Calculated properties

With MS2, we obtain for cubic Be5Pt (space group F-43m) (-3.6% biaxial strain in the (001) plane, other dimensions held) a strain energy Es of 37.35 meV atom⁻¹ and a mean in-plane stress σ∥ (positive = tensile) of -19.98 GPa.
With HISS, we obtain for tetragonal VAu3 (space group P4/nmm) a cell volume per atom of 16 A^3/atom.
Calculations on orthorhombic V5Sn (space group Cmmm) with r2SCAN yield an E_form of -0.1 eV/atom.
Calculations on Ca2SnTe3 (space group Immm) with MS0 yield an electron band mass of 0.11 mₑ.
With HSE06, we obtain for rhombohedral Si5C2Ge2Sn (space group R3m) a DOS near EF (about ±0.2 eV) of 0.153 states/eV per atom.
In experiments on WP (Pnma), the volume is 14.39 Å³/atom (diffraction). With r2SCAN+SOC, we obtain for orthorhombic tungsten phosphide a cell volume per atom of 15 A^3/atom.
With LDA, we obtain for tetragonal Rb2VF4 (space group I4/mmm) a magnetization M of 0.0 μB per atom.
Calculations on Hg2Cd2Se3Te (space group Pm) (+1.5% biaxial strain in the (100) plane) with r2SCAN yield a cell volume per atom of 31 A^3/atom.
With r2SCAN-L, we obtain for tetragonal CaCuRuSi2 (space group I-4m2) a DOS near EF (about ±0.2 eV) of 0.558 states/eV per atom.
With HSE06, we obtain for tetragonal SrCaLa4In2N2 (space group I4/mmm) a bulk modulus K of 63 GPa.
With PET-OMat-S (machine-learned potential), we obtain for orthorhombic SrNa2SiTe4 (space group I222) (on the lattice of SrAg2SiTe4) a lowest q = 0 optical phonon frequency ν_opt (minus sign if imaginary) of 31.15 1/cm.
With HSE06, we obtain for monoclinic Ta6O (space group C2/m) (+1.2% biaxial strain in the (001) plane) a cell volume per atom of 16 A^3/atom.
Calculations on ZrCoNiZn (space group F-43m) with PBEsol yield a DOS near EF (about ±0.2 eV) of 0.828 states/eV per atom, a mean Fermi velocity ⟨vF⟩ of 3.164 10⁵ m/s, an elastic stiffness coefficient c11 of 166.8 GPa, an elastic stiffness coefficient c12 of 172.2 GPa and an elastic stiffness coefficient c44 of 74.13 GPa.
Calculations on tetragonal Be2GePbP4 (space group I-4) with PBEsol yield an elastic stiffness coefficient c33 of 129.6 GPa, an elastic stiffness coefficient c44 of 63.11 GPa, a polycrystalline Poisson's ratio ν (Hill average) of 0.231, a polycrystalline longitudinal sound velocity of 5.628 km/s, a vt (polycrystal) of 3.329 km/s and a Debye temperature (elastic) of 412.9 K.
With HSE03, we obtain for monoclinic NiSbAs (space group P2_1/c) (on the lattice of IrSbAs) a calculated VBM–CBM gap of 0.0 eV.
With PET-OMAD-S (machine-learned potential), we obtain for orthorhombic V5Cu (space group Cmmm) an E_form of 0.1 eV/atom.